AgCuF$_{6}$ (space group R$\bar{3}$) | rVV10 (remark: doubtful: the run may have ended in a false, metastable or unconverged electronic or spin state) | calculated band-gap energy 0.00 eV
ZnTe (space group R3m) | PBEsol (remark: doubtful) | ⟨ε$_{∞}$⟩ 8.912 | isotropically averaged refractive index n(λ → ∞) 2.985; vs lab value: ZnTe (F-43m): refractive index 3.1 (single crystal, at 590 nm); ZnTe (cubic, F-43m): electronic permittivity 7.3 (300 K)
tetragonal KN3 (space group I4/mcm) | HSE06 | calculated band-gap energy 5.56 eV
MgPb$_{3}$Ga$_{4}$O$_{10}$ (space group P1) | SevenNet-0 (machine-learned potential) (remark: without LO-TO splitting) | highest optical phonon frequency at Γ 650 1/cm
AlSiCN (space group P3m1) | PBEsol | E$_{f}$ -0.85 eV/atom
ordered MgS$_{0.25}$Te$_{0.75}$ (space group Amm2) | r²SCAN | volume per atom 30.7 Å^3/atom
kesterite Ag$_{2}$ZnSnTe$_{4}$, (001) in-plane biaxial strain of +0.75% | r²SCAN | volume per atom 32.3 Å^3/atom
ZnS (space group R3m), (0001) in-plane biaxial strain of +4.5% | Stillinger-Weber (force field) | volume per atom 20.6 Å^3/atom; vs lab value: unstrained ZnS (16-layer polytype, P63mc): volume 19.78 Å³/atom (diffraction)
Ca$_{3}$PbGa$_{4}$O$_{10}$ (space group P1) | PBEsol | Pb–neighbour distance averaged over the 7 closest atoms 2.599 Å
LaRhP (space group I41md) | PBEsol+DMFT | maximum dynamically screened moment of a d shell in the paramagnetic state 0.055 μ_B | instantaneous d-shell moment (maximum over sites) 1.181 μ_B | quasiparticle mass renormalisation 1.062
NbRuIrCo (space group Pmmm) | PET-OMat-S (machine-learned potential) | E$_{f}$ -0.30 eV/atom
Al$_{3}$PBi$_{2}$ (space group P3m1) | LDA | frequency of the lowest Γ-point optical mode (negative values denote imaginary frequencies) 25.38 1/cm
RbVI$_{3}$ (space group P6$_{3}$/mmc) | MACE-MPA-0 (machine-learned potential) (remark: not the ground state; without LO-TO splitting) | highest optical phonon frequency at Γ 216 1/cm
CaWSe$_{4}$ (space group I4$_{1}$/a) | PET-OMAD-S (machine-learned potential) | bulk modulus B$_{0}$ 37 GPa
Cu4TiTe4 (space group I-42m), at 2 GPa | DSH | calculated E$_{g}$ (direct) 2.039 eV
RbLiI$_{2}$O$_{6}$ (space group Pm) | SevenNet-l3i5 (machine-learned potential) | frequency of the lowest Γ-point optical mode (negative values denote imaginary frequencies) 36.65 1/cm
HfZrGeP (space group R3m) | HSE06 (remark: doubtful: it includes the strain energy of another functional's geometry) | E$_{f}$ -1.02 eV/atom
C$_{4}$BiSbO$_{6}$ (space group Cm) | HSE06+D3 | Bi–neighbour distance averaged over the 5 closest atoms 2.266 Å | Sb–neighbour distance averaged over the 5 closest atoms 2.217 Å
ordered In0.25Ga0.25Al0.5As0.5Sb0.5 (space group No. 3) | PBEsol | calculated band-gap energy 0.21 eV
TaNbAu (space group P4/nmm), at the lattice parameters of TaNbPd | HSE06 | calculated band-gap energy 0.00 eV
ZrPtPdAu (space group Pmmm) | HSE06 (remark: doubtful: it relaxed to a cell whose proportions differ from the given one's by over 8%) | N(E) within ~0.2 eV of E$_{F}$ 0.817 states/eV per atom | avg. Fermi velocity v$_{F}$ 2.829 10⁵ m/s
Rh$_{2}$CuTi$_{3}$ (space group Cmmm) | PET-OMat-S (machine-learned potential) | E$_{f}$ -0.52 eV/atom
HgGeF$_{6}$ (space group R$\bar{3}$) | PBEsol | CBM effective mass 0.54 m0
Hf$_{3}$SnS$_{8}$ (space group P2) | HSE06 | calculated band-gap energy 0.94 eV
HgPb$_{2}$ICl$_{3}$ (space group Cm) | MACE-MPA-0 (machine-learned potential) (remark: doubtful: it relaxed to a cell whose proportions differ from the given one's by over 8%) | bulk modulus B$_{0}$ 6 GPa
Ba2Cu2Cd2S5 (space group C2/m), -1% uniaxial strain along [001] | r²SCAN+rVV10 | ΔE vs. the undeformed cell 0.524 meV/atom | longitudinal stress in uniaxial tension (+) or compression (−) -0.752 GPa
CaMgGa3 (space group I-4m2) | WC | volume per atom 20.6 Å^3/atom
CuNiZn$_{2}$ (space group P4/mmm) | r²SCAN | N(E) within ~0.2 eV of E$_{F}$ 0.411 states/eV per atom | avg. Fermi velocity v$_{F}$ 6.721 10⁵ m/s | Drude plasma energy ħω_p averaged over directions 7.464 eV | in-plane Drude plasma frequency 7.237 eV | unscreened plasma frequency along c 7.899 eV | (ρλ)_avg over directions 7.092 10⁻¹⁶ Ω m²
LaAuSb$_{2}$ (space group P4/nmm) | r²SCAN | volume per atom 26.5 Å^3/atom; vs lab value: volume 25.66 Å³/atom (diffraction)
ZrPtGe (space group P21/m) | PBEsol (remark: without LO-TO splitting) | highest optical phonon frequency at Γ 275 1/cm
BaSrAuP (space group F$\bar{4}$3m) | LDA | frequency of the lowest Γ-point optical mode (negative values denote imaginary frequencies) 72.33 1/cm
Hf$_{6}$NiAl$_{2}$ (space group P$\bar{6}$2m) | PET-OMat-S (machine-learned potential) (remark: without LO-TO splitting) | highest optical phonon frequency at Γ 294 1/cm